DFT results

Q: What does HSE06 give for hexagonal CdTe (P6₃mc)?
A: The average volume per atom is 35.4 Å³ per atom.
As measured, CdTe (F-43m) has a volume of 34.01 Å³/atom (diffraction).

Q: What does PBEsol give for monoclinic V₆SiC₃ (P2₁/m)?
A: The rigidity modulus is 123 GPa and the E is 316 GPa.

Q: What does r2SCAN's bands fitted to HSE06's (with spin-orbit coupling) give for tetragonal BeCd₃S₄ (I-42m)?
A: The HSE06 band gap of the underlying bands, including spin–orbit coupling is 2.73 eV.

Q: What does HSE06 give for matlockite (PbClF) (P4/nmm)?
A: The calculated band gap E_g is 4.53 eV.
When it is measured, the optical gap is 4.59 eV (single crystal, transmission edge).

Q: What does an independent-particle absorption spectrum (r2SCAN, shifted to HSE06's gap) give for geikielite (TiMgO₃) (gap: HSE06, wavelength: 589, thickness: 500)?
A: The calculated absorption onset offset E_onset − E_g is 0.05 eV, the refractive index at 589 nm is 2.09 and the birefringence value (Δn) at λ = 589 nm is 0.180.
Experiment gives TiMgO3 (R-3) a refractive index of 2.19 (geikielite (hexagonal), mean index).

Task: estimate the r2SCAN+rVV10 result for triclinic VS₂Br₂ (P-1).
Answer: ρ_calc 3.92 g cm⁻³, formation energy ΔE_cp relative to the most competing phases 26 meV atom⁻¹ and cohesive energy 3.63 eV per atom

Task: estimate the r2SCAN, from the optical spectrum result for orthorhombic Au₅Si₂ (Cmcm).
Answer: Drude plasma frequency 5.70 eV

Q: What does r2SCAN+U give for LiNiTiO4 (Imma)?
A: The maximum on-site magnetic moment is 0.99 Bohr magnetons, the saturation magnetisation μ_0M_s is 0.16 T and the energy of the lowest non-ferromagnetic order relative to the ferromagnetic state is 5 meV per magnetic atom.

Q: What does r2SCAN give for rhombohedral Zn₁₅Nd₂Ge₂ (R-3m)?
A: The ρ_calc is 7.57 g cm⁻³, the formation energy ΔE_cp relative to the most competing phases is 74 meV atom⁻¹ and the density of states at the Fermi level is 0.23 per eV per atom.

Q: What does r2SCAN give for a hexagonal AuLuS₂(20-21) slab (P6₃/mmc) (remark: may be polar)?
A: The specific surface energy is 0.64 J/m^2.

Q: What does r2SCAN give for orthorhombic GaPd₂Y (Pnma)?
A: The enthalpy of formation is -0.92 eV per atom.

Task: estimate the r2SCAN+rVV10 result for cubic Zn₄TeSe₃ (P-43m).
Answer: ρ_calc 5.46 g cm⁻³, formation energy ΔE_cp relative to the most competing phases 20 meV atom⁻¹ and cohesive energy 2.90 eV per atom